Computed values

We ran r2SCAN on antifluorite Mg$_2$Si (remark: without LO-TO splitting) and found that its top optical phonon is 286 cm-1. When Mg2Si (Fm-3m) is measured, the highest zone-centre phonon is 266.9 cm⁻¹ (300 K, infrared-active TO mode).

When LiMn$_2$IO$_6$ (R3) is calculated with r2SCAN, the volume is 11.4 Å³/atom.

When FeCoAl$_2$ (Fm$\bar{3}$m) is calculated with PBEsol, the elastic constant C44 is 152.3 GPa, the Poisson's ratio (Hill average) is 0.231, the longitudinal speed of sound in a polycrystal is 7.688 km/s, the transverse speed of sound in a polycrystal is 4.548 km/s and the elastic Debye temperature is 667.7 K.

We ran B1WC on ordered AlP$_{0.5}$Sb$_{0.5}$ (R3m) and found that its calculated band gap is 1.15 eV.